According to r2SCAN meta-GGA, YScIn2N4 [P4mm] has an a of 3.339 Å, a lattice constant c of 9.279 Å, a ρ of 6.733 g/cm3 and an avg. NN distance r_NN of 2.271 Å.
At the DFT (PBEsol) level, NaMgAs [P4/nmm] (under biaxial strain of -1% in the (001) plane) shows an a of 4.332 Å, a lattice constant c of 7.161 Å, a ρ of 3.020 g/cm3, an avg. NN distance r_NN of 2.774 Å, a shortest center-to-vertex distance in the Na coordination polyhedron of 2.969 Å and a longest Na–X distance (X = first-shell neighbor) of 3.615 Å. Experimentally, unstrained NaMgAs (P4/nmm) has a = 4.422, c = 7.138 Å (diffraction).
At the DFT (PBEsol) level, wurtzite zinc selenide [P63mc] shows an a of 3.975 Å, a lattice constant c of 6.532 Å, a ρ of 5.363 g/cm3, an avg. NN distance r_NN of 2.438 Å and a shortest Zn–X distance (X any atom) of 2.438 Å. Measurements on it find a = 4, c = 6.54 Å (hexagonal) and a density of 5.266 g/cm³ (wurtzite).
At the DFT (PBEsol) level, NaCl-type strontium telluride shows an a of 6.600 Å, a ρ of 4.973 g/cm3, an avg. NN distance r_NN of 3.300 Å, a shortest center-to-vertex distance in the Te coordination polyhedron of 3.300 Å and a longest Te–X distance (X = first-shell neighbor) of 3.300 Å. In experiments on SrTe (Fm-3m), a = 6.66 Å (NaCl type, 298 K) and the density is 4.83 g/cm³ (rock-salt).
According to DFT (PBEsol), wurtzite indium nitride (under biaxial strain of +4.5% in the (0001) plane) has an a of 3.690 Å, a lattice constant c of 5.483 Å, a ρ of 6.617 g/cm3, an avg. NN distance r_NN of 2.180 Å, a shortest center-to-vertex distance in the In coordination polyhedron of 2.180 Å and a longest In–X distance (X = first-shell neighbor) of 2.203 Å. In experiments on unstrained InN (P63mc), a = 3.533, c = 5.692 Å. In experiments on unstrained InN (wurtzite, P63mc), the density is 6810 kg/m³, or 6.81 g/cm³ (300 K).
At the DFT (PBEsol) level, SrAlGeH [P3m1] (under biaxial strain of -1% in the (0001) plane) shows an a of 4.188 Å, a lattice constant c of 4.872 Å, a ρ of 4.225 g/cm3, an avg. NN distance r_NN of 2.110 Å, a shortest center-to-vertex distance in the Sr coordination polyhedron of 2.463 Å and a longest Sr–X distance (X = first-shell neighbor) of 2.463 Å. Experiment gives unstrained SrAlGeH (P3m1) a = 4.242 Å (295 K, powder X-ray diffraction).
According to DFT (PBEsol), Au [Fm-3m] has an a of 4.083 Å, a ρ of 19.22 g/cm3 and an avg. NN distance r_NN of 2.887 Å. Experiment gives it a = 4.08 Å (fcc) and a density of 19.3 g/cm³ (fc cubic, 293 K).
According to DFT (PBEsol), GeSiC2 [P-4m2] (uniaxially strained by +0.5% along [001]) has an a of 3.151 Å, a lattice constant c of 4.475 Å, a ρ of 4.662 g/cm3, an avg. NN distance r_NN of 1.916 Å, a shortest center-to-vertex distance in the C coordination polyhedron of 1.898 Å and a longest C–X distance (X = first-shell neighbor) of 1.968 Å.
According to DFT (PBEsol), α-hafnium has an a of 3.157 Å, a lattice constant c of 4.989 Å, a ρ of 13.77 g/cm3, an avg. NN distance r_NN of 3.089 Å and a shortest Hf–X distance (X any atom) of 3.089 Å. When it is measured, a = 3.195, c = 5.051 Å (α, hP2, 298 K) and the density is 13.3 g/cm³ (hcp, 298 K).
According to DFT (PBEsol), beta-mercury sulfide has an a of 5.889 Å, a ρ of 7.567 g/cm3, an avg. NN distance r_NN of 2.550 Å, a shortest center-to-vertex distance in the Hg coordination polyhedron of 2.550 Å and a longest Hg–X distance (X = first-shell neighbor) of 2.550 Å. In experiments on it, a = 5.85 Å (zincblende, 300 K) and the density is 7.712 g/cm³ (metacinnabar, X-ray).
According to DFT (PBEsol), zinc-blende GaAs [F-43m] (-3% biaxial strain in the (111) plane) has an a of 5.579 Å, a ρ of 5.542 g/cm3, an avg. NN distance r_NN of 2.407 Å, a shortest center-to-vertex distance in the Ga coordination polyhedron of 2.407 Å and a longest Ga–X distance (X = first-shell neighbor) of 2.444 Å. When unstrained GaAs (sphalerite, F-43m) is measured, the density is 5318 kg/m³. When unstrained GaAs (zincblende, F-43m) is measured, a = 5.653 Å (300 K).
At the DFT (PBEsol) level, CdZnS2 [P-4m2] (+1.2% biaxial strain in the (001) plane) shows an a of 3.975 Å, a lattice constant c of 5.563 Å, a ρ of 4.571 g/cm3, an avg. NN distance r_NN of 2.387 Å, a shortest center-to-vertex distance in the Cd coordination polyhedron of 2.512 Å and a longest Cd–X distance (X = first-shell neighbor) of 2.512 Å.
According to DFT (PBEsol), Mg2Si [Fm-3m] (-1.6% uniaxial strain along [111]) has an a of 6.303 Å, a ρ of 2.035 g/cm3, an avg. NN distance r_NN of 2.702 Å, a shortest center-to-vertex distance in the Mg coordination polyhedron of 2.702 Å, a longest Mg–X distance (X = first-shell neighbor) of 2.738 Å and a ⟨ε_⊥⟩ of 0.322 %. In the lab, unstrained Mg2Si (cubic, Fm-3m) shows a density of 1.94 g/cm³ (298 K). In the lab, unstrained Mg2Si (β (antifluorite), Fm-3m) shows a = 6.35 Å (precipitate in Al alloy matrix).
According to r2SCAN meta-GGA, cristobalite-type boron arsenate has an a of 4.495 Å, a lattice constant c of 6.824 Å, a ρ of 3.606 g/cm3, an avg. NN distance r_NN of 1.508 Å, a shortest center-to-vertex distance in the B coordination polyhedron of 1.471 Å and a longest B–X distance (X = first-shell neighbor) of 1.471 Å. Experimentally, BAsO4 (I-4) has a = 4.466, c = 6.814 Å (diffraction) and a density of 3.64 g/cm³.
At the DFT (PBEsol) level, GaAlN2 [P3m1] (under biaxial strain of +1.2% in the (0001) plane) shows an a of 3.186 Å, a lattice constant c of 5.069 Å, a ρ of 4.649 g/cm3, an avg. NN distance r_NN of 1.919 Å, a shortest center-to-vertex distance in the Ga coordination polyhedron of 1.948 Å and a longest Ga–X distance (X = first-shell neighbor) of 1.966 Å.
At the DFT (PBEsol) level, wurtzite beryllium oxide shows an a of 2.696 Å, a lattice constant c of 4.378 Å, a ρ of 3.014 g/cm3, an avg. NN distance r_NN of 1.646 Å, a shortest center-to-vertex distance in the O coordination polyhedron of 1.646 Å and a longest O–X distance (X = first-shell neighbor) of 1.654 Å. In experiments on it, a = 2.7, c = 4.39 Å (hexagonal) and the density is 3.01 g/cm³ (wurtzite, X-ray density).
At the DFT (PBEsol) level, Cu2Al3 [P-3m1] (+1% biaxial strain in the (0001) plane) shows an a of 4.139 Å, a lattice constant c of 4.966 Å, a ρ of 4.690 g/cm3, an avg. NN distance r_NN of 2.456 Å, a shortest center-to-vertex distance in the Al coordination polyhedron of 2.442 Å and a longest Al–X distance (X = first-shell neighbor) of 2.959 Å. Experimentally, unstrained Cu2Al3 (P-3m1) has a = 4.106, c = 5.094 Å (powder).
At the DFT (PBEsol) level, rock-salt tantalum carbide [Fm-3m] (under 12 GPa) shows an a of 4.392 Å, a ρ of 15.13 g/cm3, an avg. NN distance r_NN of 2.196 Å, a shortest center-to-vertex distance in the C coordination polyhedron of 2.196 Å, a longest C–X distance (X = first-shell neighbor) of 2.196 Å and a relative change in volume ΔV/V_0 of -3.209 %. Measurements on TaC (Fm-3m) at ambient pressure find a density of 14.3 g/cm³ (298 K). Measurements on TaC (rock-salt (B1), Fm-3m) at ambient pressure find a = 4.455 Å (most probable value of several determinations).
At the DFT (PBEsol) level, ZB indium phosphide (under 3 GPa) shows an a of 5.800 Å, a ρ of 4.964 g/cm3, an avg. NN distance r_NN of 2.511 Å, a shortest center-to-vertex distance in the In coordination polyhedron of 2.511 Å, a longest In–X distance (X = first-shell neighbor) of 2.511 Å and a relative change in volume ΔV/V_0 of -4.002 %. As measured, InP (F-43m) at ambient pressure has a density of 4.79 g/cm³ (300 K). As measured, InP (zincblende, F-43m) at ambient pressure has a = 5.865 Å.
According to DFT (PBEsol), AlB2-type titanium diboride (under 7.5 GPa) has an a of 2.995 Å, a lattice constant c of 3.150 Å, a ρ of 4.715 g/cm3, an avg. NN distance r_NN of 1.933 Å, a shortest center-to-vertex distance in the Ti coordination polyhedron of 2.339 Å and a longest Ti–X distance (X = first-shell neighbor) of 2.339 Å. As measured, TiB2 (P6/mmm) at ambient pressure has a density of 4.5 g/cm³ (pore-free). As measured, TiB2 (hexagonal, P6/mmm) at ambient pressure has a = 3.03 Å.
According to r2SCAN meta-GGA, zinc-blende cadmium telluride (under 4.5 GPa) has an a of 6.365 Å, a ρ of 6.183 g/cm3, an avg. NN distance r_NN of 2.756 Å, a shortest center-to-vertex distance in the Te coordination polyhedron of 2.756 Å, a longest Te–X distance (X = first-shell neighbor) of 2.756 Å and a relative change in volume ΔV/V_0 of -8.579 %. When CdTe (cubic, F-43m) at ambient pressure is measured, a = 6.477 Å. When CdTe (zincblende, F-43m) at ambient pressure is measured, the density is 5.87 g/cm³.
According to DFT (PBEsol), zinc-blende GaP [F-43m] (at 0.5 GPa) has an a of 5.426 Å, a ρ of 4.187 g/cm3, an avg. NN distance r_NN of 2.349 Å, a shortest center-to-vertex distance in the Ga coordination polyhedron of 2.349 Å, a longest Ga–X distance (X = first-shell neighbor) of 2.349 Å and a relative change in volume ΔV/V_0 of -0.662 %. As measured, GaP (F-43m) at ambient pressure has a density of 4.14 g/cm³. As measured, GaP (zincblende, F-43m) at ambient pressure has a = 5.448 Å (X-ray powder diffraction).
According to rev-vdW-DF2, CdCl2-type cadmium bromide (under biaxial strain of -1.2% in the (0001) plane) has an a of 3.960 Å, a lattice constant c of 19.04 Å, a ρ of 5.245 g/cm3, an avg. NN distance r_NN of 2.793 Å, a shortest center-to-vertex distance in the Cd coordination polyhedron of 2.793 Å and a longest Cd–X distance (X = first-shell neighbor) of 2.793 Å. Measurements on unstrained CdBr2 (R-3m) find a = 3.95 Å and a density of 5.192 g/cm³ (298 K).
At the DFT (PBEsol) level, AlBPSb [P3m1] (uniaxially strained by +0.8% along [0001]) shows an a of 3.744 Å, a lattice constant c of 6.385 Å, a ρ of 4.081 g/cm3, an avg. NN distance r_NN of 2.158 Å, a shortest center-to-vertex distance in the B coordination polyhedron of 1.994 Å and a longest B–X distance (X = first-shell neighbor) of 1.994 Å.
At the DFT (PBEsol) level, Si2GeSn [Pmm2] (under biaxial strain of +2.25% in the (001) plane) shows an a of 4.143 Å, a unit cell dimension b of 4.166 Å, a lattice constant c of 5.668 Å, a ρ of 4.201 g/cm3, an avg. NN distance r_NN of 2.470 Å and a shortest center-to-vertex distance in the Ge coordination polyhedron of 2.455 Å.
According to DFT (PBEsol), TiSiC2 [P-4m2] (under biaxial strain of -1% in the (110) plane) has an a of 3.173 Å, a lattice constant c of 9.135 Å, a ρ of 3.612 g/cm3, an avg. NN distance r_NN of 1.933 Å, a shortest center-to-vertex distance in the Si coordination polyhedron of 1.894 Å and a longest Si–X distance (X = first-shell neighbor) of 1.917 Å.
At the DFT (PBEsol) level, silver aluminum sulfide [P3m1] (uniaxially strained by +1.5% along [0001]) shows an a of 3.480 Å, a lattice constant c of 6.858 Å, a ρ of 4.593 g/cm3, an avg. NN distance r_NN of 2.404 Å, a shortest center-to-vertex distance in the Ag coordination polyhedron of 2.412 Å and a longest Ag–X distance (X = first-shell neighbor) of 2.675 Å. Experimentally, unstrained AgAlS2 (chalcopyrite, I-42d) has a density of 3.94 g/cm³. Experimentally, unstrained AgAlS2 (P3m1) has a = 3.5, c = 6.84 Å (diffraction).
At the DFT (PBEsol) level, BaMg2Sb2 [P-3m1] (under biaxial strain of +0.8% in the (0001) plane) shows an a of 4.800 Å, a lattice constant c of 8.015 Å, a ρ of 4.459 g/cm3, an avg. NN distance r_NN of 3.016 Å, a shortest center-to-vertex distance in the Sb coordination polyhedron of 2.897 Å and a longest Sb–X distance (X = first-shell neighbor) of 2.908 Å. As measured, unstrained BaMg2Sb2 (Al2CaSi2 type, P-3m1) has a density of 4.47 g/cm³ (X-ray density). As measured, unstrained BaMg2Sb2 (P-3m1) has a = 4.77, c = 8.1 Å (diffraction).
According to DFT (PBEsol), Mg2ZnO3 [I4/mmm] (under biaxial strain of +1.5% in the (001) plane) has an a of 3.041 Å, a lattice constant c of 12.54 Å, a ρ of 4.639 g/cm3, an avg. NN distance r_NN of 2.084 Å, a shortest center-to-vertex distance in the O coordination polyhedron of 2.072 Å and a longest O–X distance (X = first-shell neighbor) of 2.151 Å.
According to DFT (PBEsol), α-calcium has an a of 5.454 Å, a ρ of 1.641 g/cm3, an avg. NN distance r_NN of 3.857 Å, a shortest center-to-vertex distance in the Ca coordination polyhedron of 3.857 Å and a longest Ca–X distance (X = first-shell neighbor) of 3.857 Å. As measured, it has a = 5.56 Å (α, fcc, 298 K) and a density of 1550 kg/m³ (α fcc, 298 K).
At the DFT (PBEsol) level, 2H delafossite silver aluminate (under 2 GPa) shows an a of 2.869 Å, a lattice constant c of 12.15 Å, a ρ of 6.398 g/cm3, an avg. NN distance r_NN of 1.955 Å, a shortest center-to-vertex distance in the O coordination polyhedron of 1.913 Å and a longest O–X distance (X = first-shell neighbor) of 2.080 Å. Experimentally, AgAlO2 (2H, P63/mmc) at ambient pressure has a = 2.896, c = 12.219 Å (single crystal, X-ray diffraction).
According to DFT (PBEsol), NbO [Pm-3m] (at 3 GPa) has an a of 4.173 Å, a ρ of 7.467 g/cm3, an avg. NN distance r_NN of 2.086 Å, a shortest center-to-vertex distance in the O coordination polyhedron of 2.086 Å, a longest O–X distance (X = first-shell neighbor) of 2.086 Å and a relative change in volume ΔV/V_0 of -1.110 %. Experimentally, NbO (Pm-3m) at ambient pressure has a density of 7.3 g/cm³ (X-ray). Experimentally, NbO (vacancy-ordered rocksalt (NbO), Pm-3m) at ambient pressure has a = 4.21 Å.